Computed values

Formula & Symmetry & System & lab value & Method & Remark & Cell volume per atom [Å3/atom] \\
\hline
lonsdaleite (C) & P63/mmc & - & volume 5.66 Å³/atom (diffraction) & PBEsol & - & 5.6 \\
MoPt$_{2}$ & Immm & ε_[010] = -3%, uniaxial & unstrained MoPt2 (Immm): volume 14.77 Å³/atom (diffraction) & HSE06 & - & 14.8 \\
Sn$_{3}$Ge$_{2}$Si$_{3}$ & P3m1 & - & - & PBEsol & - & 25.7 \\
K$_{2}$MgGeS$_{4}$ & I$\bar{4}$2m & - & - & r2SCAN & - & 23.9 \\
Si$_{2}$STe$_{3}$ & Cm & - & - & HSE06+D3 & - & 35.1 \\
PbSi$_{2}$CGe$_{2}$ & P3m1 & (11$\bar{2}$0)-plane biaxial strain: +3% & - & r2SCAN & - & 21.4 \\
MgBiO$_{3}$ & R$\bar{3}$ & (10$\bar{1}$0)-plane biaxial strain: +2% & - & MACE-MPA-0 (machine-learned potential) & - & 14.3 \\
Cu3Au-type NbIr$_{3}$ & - & ε_[111] = +3%, uniaxial & unstrained NbIr3 (Pm-3m): volume 14.75 Å³/atom (diffraction) & OFR2 & - & 15.0 \\
MgZnC$_{4}$N$_{4}$S$_{4}$ & I$\bar{4}$ & - & - & r2SCAN+rVV10+SOC & doubtful: it relaxed to a cell whose proportions differ from the given one's by over 8% & 18.2 \\
hexagonal gallium telluride & P6$_{3}$/mmc & ε_[1$\bar{1}$00] = -1.2%, uniaxial & unstrained GaTe (C2/m): volume 29.94 Å³/atom (diffraction) & r2SCAN+D3(BJ) & - & 30.3 \\
ZnHgSe$_{2}$ & P3m1 & - & - & r2SCAN & - & 26.0 \\
Mo$_{4}$Si$_{2}$CN & P$\bar{3}$m1 & - & - & HISS & - & 12.2 \\